Computed values

When Zr2GeSiO8 (I-4, no. 82) (-2% uniaxial strain along [100]) is calculated with DFT-LDA, the atomic volume is 10 Å³ per atom.
When PbSi3C2Ge2 (P3m1, no. 156) (at 4 GPa) is calculated with GFN1-xTB (tight binding), the atomic volume is 16 Å³ per atom.
When Li5AgCl6 (C2/m) is calculated with DFT-LDA, the atomic volume is 16 Å³ per atom.
We ran PBE+D3(BJ) on rock-salt LiCl (Fm-3m, no. 225) and found that its atomic volume is 16 Å³ per atom. Experimentally, it has a volume of 17.00 Å³/atom (diffraction).
We ran GGA-PBE on In3Al3P3Sb2As (P1, no. 1) and found that its atomic volume is 27 Å³ per atom.
When Sc3InAl2N6 (C2) is calculated with GGA-PBEsol, the atomic volume is 10 Å³ per atom.
We ran EAM (force field) on CuPt (P4/mmm, no. 123) and found that its atomic volume is 13 Å³ per atom.
When HfTi3O8 (Cm) (-1.2% biaxial strain in the (010) plane) is calculated with GGA-PBEsol, the atomic volume is 12 Å³ per atom.